DFT results

| Crystal | Symmetry | Case | Method | Remark | Result | experiment |
|---|---|---|---|---|---|---|
| C2H4N2S2 | P21/c, monoclinic | at a pressure of 2 GPa | GW (G0W0@r2SCAN) | - | theoretical lowest direct band-gap energy E_dir 4.011 eV | - |
| Co5Al7 intermetallic | Amm2, orthorhombic | - | HSE12 | - | density of states within about 0.4 eV of the Fermi energy 0.229 states/eV per atom; near-EF spin polarization -18.20 %; largest on-site spin moment 1.738 μB | - |
| CuNiAl intermetallic | P3m1, trigonal | - | DFT-HSE06 | - | enthalpy of formation 0.0 eV per atom | - |
| CoIn6 intermetallic | P4/mmm, tetragonal | - | HISS | - | density of states within about 0.2 eV of the Fermi energy 0.450 states/eV per atom | - |
| ordered PbTe0.5Se0.5 | P4/mmm, tetragonal | - | AM05 | - | volume per atom 29 Å3/atom | - |
| Au7Mn2 | P-31m | - | DFT-r2SCAN | not the ground state | crystallographic density Dx 15.90 g/cm³; mean distance to the closest neighbouring atom 2.773 Å; lattice constant a 5.144 Å; lattice parameter c 6.785 Å; ⟨dNN⟩ (Mn site, 12-fold coordination) 2.868 Å | - |
| L12 TiRh3 | - | - | DFT-PBEsol | - | volume per atom 14 Å3/atom | volume = 13.96 Å³/atom (diffraction) |
| hafnium oxysulfide | P213, cubic | - | HSE06@PBE | - | theoretical bandgap 4.1 eV | - |